Simulation summary

α-quartz SiO2 (space group P3221), (10-10) surface, 11.4 Å film
functional: WC
theoretical smallest direct gap: 2.635 eV
expt.: bulk SiO2 (P42/mnm): optical gap = 8.75 eV (single crystal, 290 K, optical absorption threshold)

SnSi5 (space group Fmm2)
functional: PBEsol
lattice constant a: 3.958 Å
lattice constant b: 9.544 Å
lattice constant c: 29.71 Å

WMo2 (space group Fmmm), (010) surface, 6.7 Å film
functional: r2SCAN
work function: 4.81 eV

Ga2AlLi3S6 (space group C2, monoclinic), nanosheet, 3 layers
functional: HSE06@PBE
electron affinity: 4.32 eV

D023 Al3Zr(100), 4.0 Å film
functional: r2SCAN
work function: 3.91 eV
expt.: Al3Zr (phase not stated): work function = 3.31 eV (1400 K, approximate)

rutile MgF2, In_Mg center, 1 in 8
functional: LAK
net spin moment of the cell: 1 μB
largest spin moment on one atom: 0.459 μB

Al6NiRh3Ru2 (space group Pmmm, orthorhombic)
functional: r2SCAN
density of states within about 0.4 eV of the Fermi level: 0.274 states/eV per atom

MoP4 (space group C2/c)
functional: PBE
density of states within about 0.2 eV of the Fermi level: 0.083 states/eV per atom

Sn2TiSe6 (space group P-3m1, trigonal), In_Sn center, 1 in 8
functional: PBE+D3(BJ)
remark: doubtful
net spin moment of the cell: 0.979 μB

delafossite PdCoO2 (space group R-3m), (11-20) surface, 4.3 Å film
functional: LDA
density of states within about 0.2 eV of the Fermi level: 0.957 states/eV per atom

Sn5Ge3Si2 (space group Cm)
functional: rSCAN
density of states within about 0.4 eV of the Fermi level: 0.054 states/eV per atom

theta-Al2O3 (space group C2/m), (100) surface, 11.5 Å film
functional: PBE+D4
electron affinity: 2.49 eV
expt.: Al2O3 (phase not stated): electron affinity = 1 eV